polonium (Po) (Pm-3m) by HSE06 hybrid DFT -> volume 36.2 Å³ per atom [lab value: volume 37.43 Å³/atom (283 K, diffraction)]
Fr2TlAlF6 (Fm-3m), (110) surface, 6.4 Å film by HSE06 hybrid DFT -> electron affinity 1.44 eV
HfTa3C2 (P63/mmc), neutral O interstitial (O_i), 48-site supercell, all Δμ = 0 relative to the elemental phases by GGA-PBEsol -> defect formation energy -4.81 eV
Sr5Ga2Sn (Fmmm), neutral Sn vacancy (V_Sn), 32-atom supercell by r2SCAN meta-GGA -> mean outward shift of the defect site's first shell of neighbours 0.087 Å, largest shift of a host atom 0.164 Å
Mo3MnGa2C2 (P3m1) by PET-OMat-S (machine-learned potential) -> shear modulus (Hill average) 88.90 GPa, Young's modulus (Hill average) 225.6 GPa, elastic constant C11 262.2 GPa, elastic constant C12 93.18 GPa, elastic constant C13 125.8 GPa, elastic constant C33 251.8 GPa
FrNa2Bi (Pmmn) by PET-MAD-S 1.6 (machine-learned potential) -> shear modulus (Hill average) 7.85 GPa, Young's modulus (Hill average) 19.10 GPa, Poisson's ratio (Hill average) 0.216, longitudinal speed of sound in a polycrystal 2.126 km/s, transverse speed of sound in a polycrystal 1.280 km/s, elastic Debye temperature 121.8 K
Sr2RuGa3 (P63/mmc), (10-10) surface, 14.9 Å film by GGA-PBEsol -> work function 2.35 eV
NiCoAl5 (P4/mmm) by r2SCAN meta-GGA -> reflectance at 589 nm 54.97 %, refractive index at 589 nm 2.851, extinction coefficient at 589 nm 3.240, refractive index at 193 nm 1.049, extinction coefficient at 193 nm 2.430
Pd3Au (100) surface (I4/mmm), 7.9 Å thick by DFT-LDA -> calculated band gap 0.00 eV
LaSc5Zn4, (101)-oriented film, thickness ≈ 10 Å, indices referred to the ordered cell, Hf substituted for the outermost Sc by HISS -> density of states within about 0.2 eV of the Fermi level 0.574 states/eV per atom
BeTl2GeTe4 (I-42m), (001) surface, 13.1 Å film by r2SCAN meta-GGA -> surface energy 0.51 J/m²
Fe6CoSi (P4/mmm), neutral Co vacancy, 32-atom cell, from the pure elements by MACE-MPA-0 (machine-learned potential) -> defect formation energy 2.10 eV
LaBiO2Te (I4mm) by r2SCAN meta-GGA -> volume 21.3 Å³ per atom
Mg2Pb3S3Se2 (R-3m) by GGA-PBEsol -> mean electron mass 0.27 electron masses
CaMnF5 (C2/c) by HISS (remark: not the ground state) -> calculated gap between filled and empty levels 4.381 eV, largest spin moment on one atom 3.457 μB
CdI2-type titanium ditelluride, Ge-for-Ti substitution (Ge_Ti), 25% Ge-doped by r²SCAN-L -> density of states within about 0.4 eV of the Fermi level 0.517 states/eV per atom
SnS (I4/m), (100) surface, 16.6 Å film by r²SCAN+rVV10 -> electron affinity 4.05 eV [lab value: SnS (orthorhombic (GeS-type, Pnma)): electron affinity 3.78 eV ((100) face, photoemission plus optical absorption)]
EuHgPb (10-10) surface (P63mc), 4.3 Å thick by HSEsol -> spin polarisation near the Fermi level 21.60 %, largest spin moment on one atom 7.056 μB
beta-thulium disilicate (110) surface, 5.3 Å thick by r2SCAN meta-GGA (remark: not the ground state) -> largest spin moment on one atom 1.914 μB
MnFe4 (010) surface (Fmmm), 7.8 Å thick by GGA-PBEsol (remark: doubtful) -> work function 4.93 eV
Mn6Co2Al7Ge (I4mm), middle pair by GGA-PBEsol (remark: doubtful: the reference from which the result counts may be unsound) -> interaction energy of the pair (negative for attraction) 0.191 eV
HfTi5N6 (P4/mmm) by optB88-vdW -> density of states within about 0.4 eV of the Fermi level 0.418 states/eV per atom
VTiTaO6 (P42nm), neutral vanadium on the Ti site, 36-atom supercell by r²SCAN+D3(BJ) -> calculated gap between filled and empty levels 0.000 eV
Ti3MoRu2 (P4/mmm), Ag-for-Ru substitution (Ag_Ru), substituted fraction x = 1/8 by MS0 -> density of states within about 0.4 eV of the Fermi level 0.654 states/eV per atom
ZnInPS (R3m), (11-20) surface, 4.0 Å film by r²SCAN+D3(BJ) -> ionization potential 5.91 eV
Nb7Mo (I4/mmm), W-for-Mo substitution (W_Mo), substituted fraction x = 1/4 by PET-OMAD-S (machine-learned potential) -> substitution energy 0.18 eV
lanthanum diselenide (LaSe2) (Pma2), Sb-for-Se substitution (Sb_Se) (site 4 of 4), substituted fraction x = 1/16 by DFT-LDA (remark: doubtful) -> net spin moment of the cell 0.000 μB, largest spin moment on one atom 0.000 μB
hexagonal nickel nitride by r²SCAN+rVV10 -> density of states within about 0.4 eV of the Fermi level 0.645 states/eV per atom
Mg4La2IrCu (Amm2), neutral Mg vacancy (V_Mg) (next to 2 Cu, 1 Ir, 5 La and 4 Mg), 24-site supercell, all Δμ = 0 relative to the elemental phases by TM (remark: doubtful: it includes the strain energy of another functional's geometry) -> defect formation energy 1.81 eV
SrRh2O6 (P-31m) by r2SCAN meta-GGA -> density 5.187 g/cm³, mean distance to the nearest neighbour 2.014 Å, mean distance from Rh to its 6 nearest neighbours 1.951 Å
Ag2HgSeI2 (Cmc21) by mBJ -> calculated band gap 2.16 eV
Li3Hg2In3Se6S2 (P1) by SevenNet-0 (machine-learned potential) -> energy of formation -0.72 eV per atom